perovskite EuPdH3: calculated and measured properties

Volume. Calculations give 11.02 Å³/atom with PBE and 10.88 Å³/atom with r2SCAN. Experiment gives 10.98 Å³/atom (diffraction).